Au2Ge (Fm-3m) by AM05 → volume 19 Å^3/atom
AlInO3 (R3c), -2% biaxial strain parallel to (10-10) by r²SCAN → softest optical mode frequency at q = 0 (negative if unstable) 148.7 cm⁻¹, one-third of the trace of the high-frequency dielectric tensor 3.849, direction-averaged n(0) 1.962
MoTi4Si3 (Cmmm), under 2 GPa by rMS-RPBEl → DOS within ~0.2 eV of EF 0.833 states/eV per atom
FeLi4As2 (Immm) by r²SCAN → formation enthalpy -0.3 eV atom⁻¹
ordered GeSe0.5Te0.5 (Cm) by HSE06 → formation enthalpy -0.1 eV atom⁻¹
Hf2Te (C2/m) by HSE06 → volume 24 Å^3/atom
Pd2CuAuZn (Cmcm), on the lattice of Pd2AgAuZn by HSE06 → calculated Eg 0.0 eV
Ir4Ru3 (I4/mmm), cell parameters taken from Ni3Ir4 by OFR2 → calculated Eg 0.0 eV
V2SnS2Se4 (C2/m) by r²SCAN+D3(BJ) → volume 21 Å^3/atom
Li2HCl (R-3m), +2% biaxial strain parallel to (0001) by WC → hole effective mass (harmonic mean over directions) 0.801 m_0, E(ε) − E(0) 2.617 meV/atom, average of the two in-plane principal stresses (tension taken as positive) 1.565 GPa
Hf3Si3N8 (C2), -0.5% biaxial strain parallel to (001) by PET-OMAD-S+D3(BJ) (machine-learned potential) → volume 11 Å^3/atom
NbAlPb2O6 (Fm-3m) by PBEsol → one-third of the trace of the high-frequency dielectric tensor 6.861, direction-averaged n(0) 2.619, double refraction (ne − no) 0.000
CuPdRh6 (C2/m) by HISS → DOS within ~0.4 eV of EF 0.777 states/eV per atom
VZnInF6 (P312), spins antiparallel between neighbouring (0001) planes by PBEsol → maximum local spin moment 1.513 μB, energy relative to the ferromagnetically initialized configuration 6.64 meV per V atom
HfTiO4 (Pm), on the lattice of HfZrO4 by HSEsol → calculated Eg 3.8 eV; vs experimental value: HfTiO4 (orthorhombic, Pbcn): optical gap 3.42 eV (film, annealed, indirect allowed transition, XPS Hf:Ti 0.38:0.62, optical absorption)
C2H4N2O2 (P2_1/c), under 3 GPa by HSE06+D3 → volume 8 Å^3/atom; vs experimental value: C2H4N2O2 (P21/c) at ambient pressure: volume 9.30 Å³/atom (diffraction)
Al3Ga3P4N2 (P3m1) by PBEsol → elastic constant C44 46.45 GPa, VRH Poisson's ratio 0.282, calculated Vickers hardness (empirical relation) 7.982 GPa, longitudinal wave velocity of the polycrystalline aggregate 6.914 km/s, transverse acoustic velocity vT in polycrystalline form 3.812 km/s, θD from the mean sound velocity 493.7 K
TaNb5P6 (Amm2) by r²SCAN → volume 16 Å^3/atom
Ba2AlSnP (P21/m) by HSE06 → calculated Eg 0.5 eV
W8Mo (I4/mmm) by MACE-MPA-0 (machine-learned potential) (remark: without LO-TO splitting) → top zone-centre optical mode 232 cm⁻¹
CI2Se4 (Pna2_1), cell parameters taken from CBr2Se4 by HSE06+D3 → calculated minimum direct energy gap 2.346 eV
Al5In2As4Sb3 (R3m) by N12 (remark: doubtful: it includes the strain energy of another functional's geometry) → formation enthalpy -0.1 eV atom⁻¹
GaAu2AsSe4 (I-4) by LAK → median energy of optical transitions 2.518 eV
Sn3Ir4FeLa2 (P-4m2), cell parameters taken from La2FeIr4Ge3 by PBEsol → avg. NN distance rNN 2.611 Å, avg. 1NN shell distance (Sn site) 2.491 Å